DFT results

We ran r²SCAN+D3(BJ) on Nb$_{2}$FeS$_{6}$ [Cm] (under uniaxial strain of +1.6% in the [010] direction) and found that its energy relative to the unstrained cell is 2.113 meV/atom and its uniaxial stress, positive in tension is 2.303 GPa.

We ran r²SCAN+D3(BJ) on C4H8N10O8 [P-1] and found that its volume is 9 Å³/atom. Experiment gives it a volume of 9.79 Å³/atom (296 K, diffraction).

When InNi$_{2}$Pd [I$\bar{4}$m2] is calculated with DFT-r2SCAN, the formation energy is -0.2 eV/atom.

When FeCo3Pd [Imm2] is calculated with DFT-r2SCAN, the density of states within about 0.2 eV of the Fermi level is 0.740 states/eV per atom, the spin polarisation near the Fermi level is -64.15 % and the largest spin moment on one atom is 2.872 μB.

When CaSnO3 [R-3] (+2.25% shear strain between [1-100] and [11-20]) is calculated with M08-SO, the onset of strong absorption (10 per μm) is 7.831 eV, the reflectance at 589 nm is 6.752 %, the refractive index at 589 nm is 1.702, the extinction coefficient at 589 nm is 0.000, the refractive index at 193 nm is 1.875 and the extinction coefficient at 193 nm is 0.000.

When CdGeSe [P3m1] is calculated with mBEEF (remark: doubtful: it includes the strain energy of another functional's geometry), the formation energy is 0.0 eV/atom.

When SnAu$_{2}$Ag$_{5}$Sb [Imm2] (using the In$_{5}$Au$_{2}$SnSb cell parameters) is calculated with DFT (LDA), the density of states within about 0.2 eV of the Fermi level is 0.393 states/eV per atom.

When InCuSTe [R3m] is calculated with rSCAN (remark: doubtful), the mean Fermi velocity is 3.573 10⁵ m/s.